SnPbSTe [R3m] was studied in HSE06@PBE, where its calculated direct band gap equals 0.426 eV. In3AlN4 [C2/m] (+2% [001] uniaxial strain) was studied in DFT (PBE), where its calculated band-gap energy equals 0.60 eV. Within DFT-LDA, a sheet of PbBr2 is found to have an in-plane ⟨Y_2D⟩ of 14.16 N/m. Sr2HfSnO6 [P4/mmm] was studied in HSE06@PBE, where its calculated band-gap energy equals 4.03 eV. PbCdI4 [P3m1] (+3.6% biaxial strain parallel to (0001), zero out-of-plane strain) was studied in PBE+D3(BJ) (remark: without LO-TO splitting), where its highest Γ-point phonon frequency equals 125 1/cm. aluminium arsenide was studied in GW (G₀W₀@PBE), where its calculated direct band gap equals 2.717 eV. Experiment gives it a smallest direct gap of 3.02 eV. WMoS4 [P-6m2] was studied in PBE0@PBE, where its calculated direct band gap equals 2.926 eV. Experiment gives Mo0.5W0.5S2 (alloy, P63/mmc) a smallest direct gap of 1.86 eV (300 K, A exciton transition energy, exciton binding not added). CdSn5O6 [Cm] was studied in MACE-MPA-0+D3(BJ) (machine-learned potential), where its E_f equals -1.41 eV atom⁻¹. Within DFT (PBE), SnGe4SeTe4 [Cm] is found to have an electron band mass of 0.25 m₀. A sheet of zirconium nitride bromide (+2% in-plane biaxial strain) was studied in optB88-vdW (remark: without LO-TO splitting), where its highest Γ-point phonon frequency equals 601 1/cm. MgZnO2 [Cm] (+3% [010] uniaxial strain) was studied in DFT (PBE), where its d_max from O to its first coordination shell equals 2.025 Å and its mean strain normal to the load axis equals -1.082 %. α-elemental gallium (-1% [010] uniaxial strain) was studied in DFT-LDA, where its wavenumber of the lowest-lying optical phonon at the Brillouin zone centre (negative if imaginary) equals 60.36 1/cm. In8Te3Se3S2 [P3m1] (+2.4% [1-100] uniaxial strain) was studied in PBE+D3(BJ), where its a-axis length equals 4.179 Å, its unit cell dimension c equals 33.46 Å, its ρ equals 5.336 g cm⁻³, its nearest-neighbor distance averaged over all atoms equals 2.708 Å, its shortest center-to-vertex distance in the S coordination polyhedron equals 2.594 Å and its d_max from S to its first coordination shell equals 2.618 Å. palladium was studied in WC+SOC, where its density of states within about 0.2 eV of the Fermi energy equals 2.180 states/eV per atom and its mean Fermi velocity ⟨v_F⟩ equals 2.739 10⁵ m/s. 2H-tungsten(IV) sulfide [P63/mmc] (-1.5% [11-20] uniaxial strain) was studied in r²SCAN+D3(BJ), where its volume per atom equals 17.8 Å³ per atom. Experiment gives unstrained WS2 (P63/mmc) a volume of 17.68 Å³/atom (diffraction). germanium was studied in DFT (PBEsol), where its volume per atom equals 23.0 Å³ per atom. When Ge (Fd-3m) is measured, the volume is 22.64 Å³/atom (298 K, diffraction). Mo3ReS8 [P-6m2] was studied in r2SCAN meta-GGA, where its calculated band-gap energy equals 0.00 eV. Within DFT (PBEsol), Ge5SiN8 [Pm] (+0.5% uniaxial strain along [010]) is found to have an a-axis length of 7.964 Å, a length of lattice vector b of 3.070 Å, a unit cell dimension c of 7.981 Å, a ρ of 4.940 g cm⁻³, a nearest-neighbor distance averaged over all atoms of 1.809 Å and a shortest center-to-vertex distance in the N coordination polyhedron of 1.738 Å. YGa2N3 [P-3m1] was studied in DFT (PBE), where its wavenumber of the lowest-lying optical phonon at the Brillouin zone centre (negative if imaginary) equals -161.3 1/cm. Within PBE+U, SrSmNiO4 [Cmcm] (remark: 4f levels left out) is found to have a calculated E_CBM − E_VBM over the mesh k-points only (may exceed the true E_g, taken as 0 if below 0.1 eV) of 0.00 eV. magnesium metagermanate ilmenite was studied in DFT (PBEsol), where its calculated direct band gap equals 4.069 eV. Experiment gives MgGeO3 (Pbca) an optical gap of 5.68 eV (polycrystal, 295 K, diffuse reflectance). TaIrCo2 [P4/mmm] was studied in r²SCAN+rVV10, where its volume per atom equals 12.8 Å³ per atom. Within DFT (PBE), FeAgGe4 [I4/mcm] is found to have a total magnetic moment per atom of 0.00 Bohr magnetons per atom. A sheet of Si3H (+1% in-plane biaxial strain) was studied in BLYP, where its ionization potential equals 4.61 eV. Within r2SCAN meta-GGA, K2TaSbO6 [Fm-3m] is found to have an E_f of -2.34 eV atom⁻¹. Cs2LiVO4 [Cmc21] (+2% biaxial strain parallel to (001), zero out-of-plane strain) was studied in DFT (PBEsol), where its E_strain equals 2.801 meV/atom and its average in-plane normal stress (+ tensile, − compressive) equals 1.400 GPa. Fe2Si3 [P-4c2] was studied in HSE06 hybrid DFT, where its calculated band-gap energy equals 0.89 eV. Within DFT (PBEsol), zinc-blende CdSe [F-43m] is found to have a G_Hill of 15.36 GPa, a Young's modulus (Voigt–Reuss–Hill average) of 41.95 GPa, a second-order elastic constant C11 of 63.74 GPa, a second-order elastic constant C12 of 46.30 GPa and a second-order elastic constant C44 of 22.43 GPa. As measured, CdSe (F-43m) has a Young's modulus of 53 GPa (film, on GaSb (211)B substrate, nanoindentation). As measured, CdSe (P63mc) has a shear modulus of 15.3 GPa. Within DFT (PBEsol), ZrTa2 [I4/mmm] (+1.5% [001] uniaxial strain) is found to have a density of states within about 0.2 eV of the Fermi energy of 1.279 states/eV per atom, an E_strain of 1.822 meV/atom and a uniaxial stress σ (positive in tension) of 1.932 GPa. Within DFT (PBE), europium disilicide [I41/amd] is found to have a total magnetic moment per atom of 2.28 Bohr magnetons per atom. Within GW (G₀W₀@PBEsol), cesium hexafluorobromate(V) [R-3] (-1.5% [0001] uniaxial strain) is found to have a calculated band-gap energy of 7.07 eV. Within GW (G₀W₀@PBE), cubic PbTiO3 [Pm-3m] (started as Pm-3m) is found to have a calculated band-gap energy of 3.04 eV.